First-principles data

compound	symmetry	system	functional	remark	result	experiment
Fe₆CoSi	R-3m, #166	-	r²SCAN	-	atomic volume 11.5 Å^3/atom	-
MnGaSn	I4/mmm, #139	-	r²SCAN	-	rigidity modulus 38 GPa; E 95 GPa	-
BaSrPrNbO₆	P-1, #2	-	a learned potential, on slabs that it relaxed and DFT didn't	-	average surface energy of the equilibrium crystal shape from slabs relaxed with a machine-learned potential rather than DFT 1.12 J m⁻²; Wulff area fraction of the main facet family from slabs relaxed with a machine-learning potential but not with DFT 15 %; flatness of the equilibrium crystal shape from slabs relaxed with a machine-learning potential rather than DFT 1.04; elongation of the Wulff construction from slabs optimized with a machine learning interatomic potential but not with DFT 1.04; equilibrium morphology sphericity (slabs optimised by ML potential, not by DFT) 0.94	-
shortite Na₂Ca₂(CO₃)₃	-	-	HSE06	-	calculated band gap 6.72 eV	optical gap = 6.05 eV (powder, UV cutoff edge in diffuse reflectance)
Sr₇Mg₁₆GaO₂₄	Fmm2, #42	-	r²SCAN	-	bulk modulus 115 GPa	-
WRh₇	C2/m, #12	-	r²SCAN	-	atomic volume 13.9 Å^3/atom	-
RuO₂ (ruthenium oxide)	P4₂/mnm, #136	-	PBEsol	-	bulk modulus 284 GPa	bulk modulus = 270 GPa
Ga3AlN4	Pm	-	HSE06+D3	-	calculated band gap 3.91 eV	Al0.25Ga0.75N (alloy, amorphous): optical gap = 4.1 eV (film, from transmission cutoff near 300 nm, UV-visible transmission)
Ba₂CdSe₃	Pnma, #62	V_Cd defect	r2SCAN+rVV10, against HSE06's band edges	-	donor transition level below the conduction band minimum 2.25 eV; energy of the defect's acceptor level (E_VBM = 0) 0.92 eV; deepest defect level measured from the nearest band edge 0.92 eV	-
CrBe4Al	P-3m1	-	r²SCAN	-	density 3.26 g cm⁻³; energy relative to competing phases 22 meV per atom; E_coh per atom 3.84 eV atom⁻¹; N(EF) 0.24 per eV per atom	-
Ba8Sr23VO32	P4/mmm	-	r²SCAN	-	formation energy per atom -2.83 eV atom⁻¹	-
AgHg2InTe4	I-42m	-	r2SCANh	-	calculated band gap 0.50 eV	-
RuAl4	P-421c	(102) surface	r²SCAN	-	γ_surf 1.48 J m⁻²	-
UCoGa	P-62m	-	r²SCAN	-	maximum on-site magnetic moment 1.81 μ_B; saturation magnetisation μ_0M_s 0.37 T; absolute value of the spin polarization at EF 6 %	saturation moment per atom = 0.1867 μB (1.8 K, spontaneous magnetisation along c)
Ta₂Se(001) surface	C2/m, #12	-	r²SCAN	on (001), next to Ta	dissociation barrier of adsorbed H₂O (r2SCAN) 0.92 eV; activation barrier Ea for dissociative adsorption of H₂O(g) calculated with the r2SCAN functional 0.22 eV; final-state energy for H₂O dissociation onto adjacent sites (r2SCAN) -1.19 eV; ETS for H₂O dissociation in r2SCAN 0.217 eV	-
NiAu₃O₆	Cmmm, #65	-	r²SCAN	-	density 9.56 g cm⁻³; energy relative to competing phases 251 meV per atom; E_coh per atom 3.33 eV atom⁻¹; N(EF) 0.29 per eV per atom	-
Mn4FeGa	C2/m	-	r²SCAN	-	density 7.17 g cm⁻³; energy relative to competing phases 4 meV per atom; E_coh per atom 3.51 eV atom⁻¹; N(EF) 0.40 per eV per atom	-
Pd₃Te₈(10-10) surface	R-3, #148	-	RPBE	-	E_ads of OOH (RPBE) 4.33 eV	-
Ag2CuSbTe4	I-42m	-	r²SCAN	-	bulk modulus 46 GPa	-
Ca2Pd3Al	R-3m	-	PBEsol	-	formation energy per atom -0.80 eV atom⁻¹	-
RuSi2	Cmce	temperature: 300	r²SCAN	-	phonon thermal conductivity κph in the direction where it is highest, from the Boltzmann equation with r2SCAN at 300 K 21.38 W m⁻¹ K⁻¹; average LTC at 300 K excluding isotope scattering, from r2SCAN Boltzmann transport calculations 21.02 W m⁻¹ K⁻¹; 4ph scattering rate Γ_4ph normalised by the total rate for heat-carrying modes at 300 K (BTE with r2SCAN force constants) 2.0 %; phonon mean free path at which the normalized cumulative κL reaches 0.5 (BTE with r2SCAN, T = 300 K) 65.1 nm; lattice thermal conductivity along the a axis at 300 K from the Boltzmann transport equation with r2SCAN 21.38 W m⁻¹ K⁻¹; κL along b at 300 K (r2SCAN, phonon BTE) 19.62 W m⁻¹ K⁻¹	-
Sn₂Sb₂Te₄S	P-3m1, #164	-	r2SCAN+rVV10	-	rigidity modulus 17 GPa; E 43 GPa	-
Mg₂IrGe₂(11-2) surface	C2/m, #12	-	r²SCAN	-	γ_surf 1.06 J m⁻²	-
Li₄PdSn	Cmcm, #63	-	r²SCAN	-	formation energy per atom -0.45 eV atom⁻¹	-